{"formula": "Gd3RuO7", "sg": "Cmc21", "xc": "r²SCAN", "E_form [eV per atom]": -2.96}
{"formula": "CoSb2Te5", "sg": "R-3m", "xc": "r2SCAN+rVV10", "density ρ [g cm⁻³]": 6.92, "decomposition energy (negative if stable) [meV per atom]": 72, "cohesive energy [eV per atom]": 2.97, "DOS at E_F [per eV per atom]": 0.20}
{"formula": "SrVO3F", "sg": "P-62c", "xc": "r2SCAN+rVV10", "theoretical minimum direct band gap [eV]": 3.49}
{"formula": "GaTe", "sg": "P21/c", "xc": "a learned potential, on a structure that the potential relaxed and DFT didn't", "MLIP-relaxed volume (no DFT relaxation) [Å^3/atom]": 30.99, "E_f (MLIP energy and geometry, not DFT-relaxed) [eV per atom]": -0.374, "energy relative to competing phases from a machine-learning potential, on a geometry optimized with the potential but not with DFT [meV per atom]": 68, "experiment": "GaTe (C2/m): volume 29.94 Å³/atom (diffraction), formation enthalpy -78 kJ/mol (298 K, calorimetry)"}
{"formula": "cubic BaCl2(111) surface", "xc": "r2SCAN+rVV10", "specific surface energy [J/m2]": 0.29}
{"formula": "Ba2La4CuPtO10", "sg": "Cmmm", "xc": "r2SCAN+U", "density ρ [g cm⁻³]": 7.42, "decomposition energy (negative if stable) [meV per atom]": 0}
{"formula": "Ni9Cu3Ge10Si2", "sg": "Pm", "xc": "r2SCAN+rVV10", "G [GPa]": 53, "tensile modulus [GPa]": 139}
{"formula": "ZnPd2SiO5", "sg": "P2221", "xc": "r²SCAN", "average volume per atom [Å^3/atom]": 12.3}
{"formula": "MgAl2O4", "sg": "Cmmm", "xc": "DD-r2SCANH", "theoretical E_gap [eV]": 7.75}
{"formula": "NaCrP2S6", "sg": "P21/c", "xc": "r²SCAN", "density ρ [g cm⁻³]": 2.38, "decomposition energy (negative if stable) [meV per atom]": 12, "cohesive energy [eV per atom]": 3.63}
{"formula": "Sc2HfO5", "sg": "P-1", "case": "spin polarisation off", "xc": "r²SCAN", "average volume per atom [Å^3/atom]": 12.0}
{"formula": "Fe3Mo5O12", "sg": "P1", "case": "start: HSE06", "xc": "DFT (HSE06)", "HSE06 starting-point band gap for G0W0 [eV]": 1.45}
{"formula": "Al5B3C6", "sg": "Cm", "xc": "r²SCAN", "average volume per atom [Å^3/atom]": 12.0}
{"formula": "Ba2N", "sg": "P-3m1", "xc": "r²SCAN", "magnetic moment per atom [Bohr magnetons per atom]": 0.00}
{"formula": "Hf3W2Tc4Zn", "sg": "P4/mmm", "xc": "r²SCAN", "bulk modulus B [GPa]": 214}
{"formula": "ZrTiVMnGe2", "sg": "Pmc21", "xc": "r²SCAN", "magnetic moment per atom [Bohr magnetons per atom]": 0.15}
{"formula": "Mo3N4", "sg": "P4/mmm", "xc": "r²SCAN", "density ρ [g cm⁻³]": 7.40, "cohesive energy [eV per atom]": 5.47, "DOS at E_F [per eV per atom]": 0.46}
{"formula": "Bi2O2Se", "sg": "I4/mmm", "xc": "r²SCAN", "E_form [eV per atom]": -1.05, "experiment": "formation enthalpy -438 kJ/mol (give or take 0.035, at 298 K, from decomposition pressures)"}
{"formula": "Cr2NiIn", "sg": "C2/m", "xc": "r²SCAN", "average volume per atom [Å^3/atom]": 15.0}
{"formula": "Tl4Sb4TeS7(101) surface", "sg": "P1", "xc": "r2SCAN+rVV10", "specific surface energy [J/m2]": 0.29}
{"formula": "MnCo4Ir2B5", "sg": "P-3m1", "xc": "r²SCAN", "average volume per atom [Å^3/atom]": 9.6}
{"formula": "ZrTi2Nb", "sg": "F-43m", "xc": "r²SCAN", "E_form [eV per atom]": 0.10}
{"formula": "Ca2MoO4", "sg": "Fd-3m", "xc": "r²SCAN", "theoretical minimum direct band gap [eV]": 1.28}
{"formula": "Ti4RuGe", "sg": "P3m1", "xc": "r²SCAN", "average volume per atom [Å^3/atom]": 15.4}